Simulation summary

According to PBE+D4, alpha-Ga2O3 (R-3c) (remark: doubtful: it includes the strain energy of another functional's geometry) has an E_form of -1.91 eV atom⁻¹. Measurements on Ga2O3 (C2/m) find a formation enthalpy of -1089 kJ/mol (298 K, Kubaschewski thermochemical tables).
According to MS2, Cr3Si-type V3Ge (remark: doubtful: it includes the strain energy of another functional's geometry) has an E_form of -0.41 eV atom⁻¹. In the lab, it shows a formation enthalpy of -141.2 kJ/mol (cubic, 298 K).
At the PBE+D3(BJ) level, orthorhombic Al2BP3 (C222_1, orthorhombic) (C2221 ordering) (remark: doubtful: it includes the strain energy of another functional's geometry) shows an E_form of -0.40 eV atom⁻¹.
According to DFT-PBEsol, zeta-phase Ta4C3 has an E_form of -0.66 eV atom⁻¹.
According to DFT-PBE, cubic Co16Pr6Ge6Si (Fm-3m, cubic) has an E_form of -0.29 eV atom⁻¹.
At the DFT-PBEsol level, hexagonal SnSc2NiO6 (P-6m2, hexagonal) shows an E_form of -2.31 eV atom⁻¹.
According to PET-OMat-S (machine-learned potential), cotunnite-type barium hydride has an E_form of -0.52 eV atom⁻¹. When it is measured, the formation enthalpy is -40.9 kcal/mol (298 K).
According to PET-OMat-S (machine-learned potential), cubic molybdenum monocarbide (Fm-3m, cubic) has an E_form of 0.11 eV atom⁻¹. As measured, MoC (phase not stated) has a formation enthalpy of -2 kcal/mol, or -0.0434 eV/atom (298 K).
At the AM05 level, Sn2BiNbO6 (Amm2) shows an E_form of -1.63 eV atom⁻¹.
At the DFT-PBE level, Zn2Si2C3 (R3m) shows an E_form of 0.48 eV atom⁻¹.
At the LAK level, trigonal ordered Mg0.5Zn0.5Se (P3m1, trigonal) shows an E_form of -1.15 eV atom⁻¹.
According to DFT-PBE, tetragonal Rh2Cr3NbC (I-42d, tetragonal) has an E_form of 0.08 eV atom⁻¹.
According to PET-OMat-S (machine-learned potential), monoclinic PtIrMn3Mo3 (Pm, monoclinic) has an E_form of -0.11 eV atom⁻¹.
According to DFT (LDA), PbSnCO (P3m1) (remark: doubtful: it includes the strain energy of another functional's geometry) has an E_form of 0.02 eV atom⁻¹.
According to DFT-PBEsol, cubic In5AuS8 (F-43m, cubic) has an E_form of -0.52 eV atom⁻¹.
At the DFT-PBE level, hexagonal CuCo (P-6m2, hexagonal) shows an E_form of 0.15 eV atom⁻¹.
At the DFT-PBE level, Pb2TiSnO6 (Pmm2) (remark: doubtful: it includes the strain energy of another functional's geometry) shows an E_form of -1.81 eV atom⁻¹.
At the RPBE level, cubic ordered K0.5Li0.5Ti2O4 (F-43m, cubic) (remark: doubtful: it includes the strain energy of another functional's geometry) shows an E_form of -2.62 eV atom⁻¹.
According to DFT-PBE, cubic MgLi6I8 (Fm-3m, cubic) has an E_form of -1.36 eV atom⁻¹.
According to PBE+U, monoclinic V2Ag2MgF14 (C2/m, monoclinic) has an E_form of -2.62 eV atom⁻¹.
According to MACE-MPA-0 (machine-learned potential), tetragonal NiPdCoFe3 (P4mm, tetragonal) has an E_form of 0.00 eV atom⁻¹.
At the DFT-PBEsol level, PbCdSeTe (Amm2) shows an E_form of -0.33 eV atom⁻¹.
According to PET-OMat-S (machine-learned potential), trigonal Bi2Pb3 (P-3m1, trigonal) (remark: doubtful: it relaxed to a cell whose proportions differ from the given one's by over 8%) has an E_form of 0.04 eV atom⁻¹.
According to PBE+D3(BJ), rhombohedral In8P3NAs4 (R3m, rhombohedral) (remark: doubtful: it includes the strain energy of another functional's geometry) has an E_form of -0.09 eV atom⁻¹.